Simulation summary

- kotoite-type Mg3B2O6: WC calculated direct gap Eg,dir 5.639 eV
- rutile HfO2 (space group P42/mnm): HSEsol calculated direct gap Eg,dir 5.545 eV; vs lab value: HfO2 (monoclinic, P21/c): smallest direct gap = 5.61 eV (powder, 300 K, diffuse reflectance)
- ordered Cd0.5Zn0.5O (space group P-4m2): HSE06 calculated direct gap Eg,dir 1.409 eV
- KBiO2 (space group P63/mmc): r2SCAN (remark: doubtful: the gap is so narrow that the bands may be crossed or inverted) calculated direct gap Eg,dir 1.392 eV
- LaBiAl2O6 (space group P-3m1): revPBE calculated direct gap Eg,dir 2.572 eV
- Sr3AsCl3 (space group Pm-3m), using the Sr3PCl3 cell parameters: HSE03 calculated direct gap Eg,dir 2.035 eV
- GeSSe, two-dimensional structure, using the SnSSe cell parameters: HSE06@PBE calculated direct gap Eg,dir 1.335 eV
- CaLaAlO4 (space group I4mm), on the lattice of SrLaAlO4: PBEsol calculated direct gap Eg,dir 3.395 eV
- K3Sb (space group P63/mmc), at a pressure of 2 GPa: GLLB-SC calculated direct gap Eg,dir 2.656 eV; vs lab value: K3Sb (hexagonal, P63/mmc): band gap = 1.1 eV (n-type photocathode)
- InGaAlP3 (space group Imm2), +1.5% biaxial strain in the (001) plane: PBE0@PBE calculated direct gap Eg,dir 2.678 eV
- K2BiAsSnS6 (space group P3): PBEsol calculated direct gap Eg,dir 1.442 eV
- ordered Hf0.25Ti0.75O2 (space group C2/m), +0.8% uniaxial deformation along [001]: r2SCAN+D3(BJ) calculated direct gap Eg,dir 2.296 eV
- InBN2 (space group P3m1): GW (G0W0 from PBE) calculated direct gap Eg,dir 1.470 eV
- ordered Mo0.25W0.75S2 (space group R3m), biaxial ε∥ = -0.75%, (0001) plane: GFN1-xTB (tight binding) calculated direct gap Eg,dir 2.003 eV; vs lab value: Mo0.25W0.75S2 (alloy, P63/mmc): optical gap = 1.9 eV (1 layer, reflectance contrast at room temperature)
- TiSn2S6, two-dimensional structure: LAK calculated direct gap Eg,dir 1.434 eV
- ordered Si2.5Ge0.5N4 (space group Pm), +1.5% uniaxial deformation along [100]: HSE06@PBE calculated direct gap Eg,dir 5.752 eV